Calculated properties

compound & space group & system & theory & result & experiment \\
\hline
MnFe6Co & R-3m & (10-17) surface & r²SCAN & surface energy σ 2.38 J/m² & - \\
SrCaBe(SO$_4$)F$_4$ & I$\bar{4}$m2 & - & HSE & theoretical minimum direct energy gap 8.26 eV & - \\
Sr$_3$MgCdAs$_2$Se$_2$ & P6$_3$mc & $\mathrm{V_{Se}}^{0}$ center & r2SCAN+rVV10 & change in net magnetic moment per vacancy 0.00 Bohr magnetons & - \\
Ni$_8$GaAl intermetallic & P6$_3$/mmc & - & r²SCAN & mean atomic volume 10.9 A^3/atom & - \\
CaGe$_2$O$_5$ & Pbcn & - & r²SCAN & mean surface energy of the equilibrium morphology 0.60 J/m²; percentage of total facet area from the dominant form in the equilibrium morphology 61 %; particle elongation (Gibbs–Wulff construction) 1.03; sphericity Ψ of the equilibrium particle shape 0.73 & - \\
corundum-type Ga$_2$O$_3$ & - & (0001) facet & the study of adsorption in HSE06 (starting from r2SCAN's structures) & energy of hydrogen adsorption with the Heyd–Scuseria–Ernzerhof (HSE06) functional 0.47 eV & - \\
titanium silicide (Ti$_5$Si$_3$) & P6$_3$/mcm & - & r²SCAN & calculated density 4.38 g cm⁻³; E$_{coh}$ 5.48 eV/atom; Fermi-level density of states 0.489 per eV per atom & density = 4.32 g/cm³ (hexagonal, X-ray density) \\
Zr$_3$Al intermetallic & P6$_3$/mmc & (10$\bar{1}$0) facet & r²SCAN & work function Φ 3.34 eV & - \\
potassium aluminum selenide (KAlSe$_2$) & I4/mcm & - & r²SCAN & mean atomic volume 26.2 A^3/atom & - \\
MnFe$_2$HfSb(PO$_4$)$_6$ & P1 & - & r2SCAN+U & mean atomic volume 12.8 A^3/atom & - \\
cadmium gallium selenide (CdGa$_2$Se$_4$) & Pc & - & r2SCAN+rVV10 & elastic shear modulus 21 GPa; Young's modulus of elasticity 54 GPa & - \\
Ac$_5$Ni$_6$Rh$_4$B$_{10}$C$_5$ & I$\bar{4}$m2 & (116) facet, no spin & r²SCAN & surface energy σ 1.34 J/m² & - \\
CeTeCl & Pnma & - & r2SCAN+rVV10 & bulk modulus B 62 GPa & - \\
K$_6$Li$_5$TlBa$_5$Zn$_6$GeF$_{36}$ & Cm & - & HSE & theoretical E$_g$ 5.17 eV & - \\
hafnium aluminum silicide (Hf$_9$AlSi$_4$) & I4/mcm & - & r²SCAN & elastic shear modulus 91 GPa; Young's modulus of elasticity 225 GPa & - \\
Cu2Si2O5 & P1 & - & r2SCAN+U+rVV10 & energy relative to competing phases 89 meV per atom & - \\
Ti$_2$NbBC$_2$O & P$\bar{3}$m1 & - & r²SCAN & calculated density 5.44 g cm⁻³; energy relative to competing phases 73 meV per atom; E$_{coh}$ 7.09 eV/atom; Fermi-level density of states 0.15 per eV per atom & - \\
HfZr3C4 & Cmmm & - & r²SCAN & formation energy -1.02 eV/atom & - \\
rhombohedral GeSe & - & - & r2SCAN+rVV10 & bulk modulus B 39 GPa & GeSe (Pnma): bulk modulus = 37.9 GPa \\
zinc aluminum vanadium oxide (ZnAlVO$_5$) & Pnnm & - & derived from HSE06, and from the study of self-trapping (r2SCAN, with the carrier's self-interaction removed), with any spin-orbit correction & theoretical energy gap, corrected for any spin-orbit coupling, minus the depth of the self-trapped electron state below the CBM 2.04 eV & - \\
Lu$_2$Si$_3$O$_3$N$_4$ & P$\bar{4}$2$_1$m & (201) facet & r²SCAN & surface energy σ 1.79 J/m² & - \\
V2Ga2C & P63/mmc & (0001) surface & the study of adsorption in HSE06+D4 (starting from r2SCAN's structures) & energy of adsorption of oxygen from D4-corrected HSE06 -0.44 eV & - \\
elpasolite Cs2NaLaF6 & Fm-3m & - & HSE & theoretical E$_g$ 8.77 eV & - \\
spinel MnFe$_2$O$_4$ & Fd$\bar{3}$m & start: HSE06 & DFT (HSE06) & bandgap of the HSE06 calculation used as input to G0W0 1.62 eV & - \\